Calculations on PbScPBr2 (space group P-6m2, No. 187) (on the lattice of ScPbPI2) with HSEsol yield a calculated smallest direct gap of 1.719 eV.
Calculations on ordered Mg0.2Zn0.8S (space group R3m, No. 160) (+3% biaxial strain in the (0001) plane) with PET-OMAD-S (machine-learned potential) yield an energy relative to the unstrained cell of 15.02 meV/atom and a mean in-plane stress, positive in tension of 3.859 GPa.
Calculations on BiInAgNi3 (space group P3m1, No. 156) with DFT (PBEsol) yield a calculated band gap of 0.0 eV.
Calculations on GdPtHgMg (space group F-43m) with DFT (PBE) yield a density of states within about 0.2 eV of the Fermi level of 0.622 states/eV per atom, a spin polarisation near the Fermi level of -5.69 % and a largest spin moment on one atom of 6.968 μB.
With DFT (PBEsol), we obtain for Pt2GdSi2 (space group I4/mmm, No. 139) a density of 11.85 g/cm³, a mean distance to the nearest neighbour of 2.540 Å, a lattice constant a of 4.131 Å, a lattice constant c of 9.919 Å and a mean distance from the Gd site to its 16 nearest neighbours of 3.186 Å.
With DFT (PBEsol), we obtain for ε-iron monosilicide (+2.4% uniaxial strain along [001]) an energy relative to the unstrained cell of 5.991 meV/atom and a uniaxial stress, positive in tension of 7.330 GPa.
With WC, we obtain for rock-salt gallium nitride a Poisson's ratio (Hill average) of 0.228, a longitudinal speed of sound in a polycrystal of 7.669 km/s, a transverse speed of sound in a polycrystal of 4.552 km/s and an elastic Debye temperature of 709.3 K. In experiments on GaN (P63mc), the Poisson's ratio is 0.255 (isotropic average of measured elastic constants), the longitudinal speed of sound is 7.799 km/s (single crystal, average of measured single-crystal elastic constants) and the transverse speed of sound is 4.444 km/s (single crystal, average of measured single-crystal elastic constants). In experiments on GaN (wurtzite, P63mc), the Debye temperature is 600 K.
Calculations on ordered Mg0.25Zn0.75O (space group R3m, No. 160) (+2% uniaxial strain along [1-100]) with DFT (PBEsol) yield a hole mass (harmonic mean over directions) of 0.551 m_e, an energy relative to the unstrained cell of 1.673 meV/atom and a uniaxial stress, positive in tension of 2.405 GPa.
With PET-OMat-S (machine-learned potential), we obtain for Li2BiNbO6 (space group R-3) a volume of 12 Å³ per atom.
Calculations on NbTaLi2O6 (space group R3, No. 146) with GW (G0W0@PBE) yield a calculated smallest direct gap of 5.054 eV.
Calculations on ZrNiO3 (space group R3c, No. 161) with DFT (PBEsol) (remark: doubtful) yield a mean electron effective mass of 4.14 electron masses.
With MACE-MPA-0 (machine-learned potential), we obtain for SnMgS2 (space group P4/mmm, No. 123) a lowest optical phonon at the zone centre (negative if imaginary) of -40.73 cm⁻¹.
With r2SCAN meta-GGA, we obtain for ordered Ta0.5Nb0.5P (space group P1, No. 1) a formation energy of -1.1 eV per atom.
With r2SCAN meta-GGA, we obtain for SnAg (space group P4/mmm, No. 123) a density of states within about 0.2 eV of the Fermi level of 0.344 states/eV per atom and a mean Fermi velocity of 12.47 10⁵ m/s.
Calculations on Ti2CaSrO6 (space group Cmcm, No. 63) with DFT (PBEsol) (remark: doubtful: differences from other cells or methods may come from unequal k-meshes, smearings or other settings) yield a mean electron effective mass of 0.67 electron masses.
With DFT (PBEsol), we obtain for Al4Ni3Co (space group Pm, No. 6) a density of states within about 0.2 eV of the Fermi level of 0.415 states/eV per atom.